formula; space group; expt.; functional; rigidity modulus [GPa]; elastic modulus (E) [GPa]; Poisson ratio; crystal density [g cm⁻³]; bulk modulus −V(∂P/∂V) [GPa]; A^U
Ba2(CO3)F2; Pbcn, No. 60; -; DFT-r2SCAN; 23.6; 62.6; 0.32; 4.82; 57.0; 0.33
Ba3B2N4; P212121, No. 19; -; DFT-r2SCAN; 22.9; 60.9; 0.33; 4.66; 59.3; 0.39
Ca3P4; Fdd2; -; DFT-r2SCAN; 35.2; 86.5; 0.23; 2.59; 53.4; 0.04
Ca9In4N; I4/m, No. 87; -; DFT-r2SCAN; 12.7; 33.6; 0.32; 3.33; 32.0; 5.3
ZrGe; Cmcm, No. 63; -; DFT-r2SCAN; 71.6; 182; 0.27; 7.25; 131; 1.1
Bi2NiZrO6; P21/c, No. 14; -; r2SCAN+U; 64.4; 170; 0.32; 8.54; 156; 0.12
MgTiW(PO4)3; Cc, No. 9; -; r2SCAN+U; 42.9; 116; 0.35; 3.98; 128; 0.30
LaRh2SbAs; P4/nmm; -; DFT-r2SCAN; 47.8; 128; 0.34; 8.87; 129; 0.21
ZrTi2Pd4As4; Pm, No. 6; -; DFT-r2SCAN; 54.6; 145; 0.32; 8.02; 135; 0.24
ZrO2; P42/nmc, No. 137; "Young's modulus 205 GPa (298 K, partially stabilised with 3 mol% Y2O3), Poisson's ratio 0.31 (tetragonal, TZP ceramic), density 6.1 g/cm³ (tetragonal); ZrO2 (P21/c): bulk modulus 187 GPa (single crystal, average of single-crystal elastic constants from Brillouin scattering); ZrO2 (monoclinic, P21/c): shear modulus 96.3 GPa (polycrystal, 298 K)"; DFT-r2SCAN; 70.5; 188; 0.33; 6.04; 182; 4.2
Mg4Au3; R-3m; -; DFT-r2SCAN; 36.5; 94.0; 0.29; 8.54; 74.2; 0.16
EuCr2As2; I4/mmm, No. 139; -; DFT-r2SCAN; 31.2; 80.2; 0.28; 6.75; 61.5; 0.12
Ba4In2Te2Se5; P4/mbm, No. 127; -; r2SCAN+rVV10; 18.0; 45.8; 0.27; 5.65; 33.7; 0.20
FeRh4Zn3; Pmmm, No. 47; -; DFT-r2SCAN; 85.5; 224; 0.31; 10.3; 199; 0.62
PtCrTiO6; P42nm, No. 102; -; DFT-r2SCAN; 99.7; 264; 0.32; 7.03; 246; 2.3
Co3Ir2; C2/m, No. 12; -; DFT-r2SCAN; 103; 266; 0.29; 14.9; 213; 1.1
Sr5SnSe6; C2/m, No. 12; -; r2SCAN+rVV10; 29.4; 73.2; 0.25; 4.76; 47.9; 1.0
ScCuGa2; Cmcm, No. 63; -; DFT-r2SCAN; 62.9; 157; 0.25; 6.49; 104; 0.42
HfTeO5; C2/c, No. 15; -; DFT-r2SCAN; 114; 290; 0.27; 7.34; 209; 2.3
Zr2Ni6Al; P-3m1, No. 164; -; DFT-r2SCAN; 45.4; 126; 0.38; 7.79; 178; 4.6
Cs2C3HO3N3·2H2O; Imm2, No. 44; -; DFT-r2SCAN; 8.8; 23.5; 0.33; 2.93; 21.0; 2.7
ScTaCo2Sb2; Pmn21; -; DFT-r2SCAN; 88.1; 220; 0.25; 9.15; 146; 0.09
TiTa5W2; I4/mmm, No. 139; -; DFT-r2SCAN; 54.7; 151; 0.38; 15.8; 208; 0.05
ordered Mg0.5Cd0.5Te; P-4m2, No. 115; -; r2SCAN+rVV10; 13.3; 35.9; 0.35; 4.79; 40.5; 0.98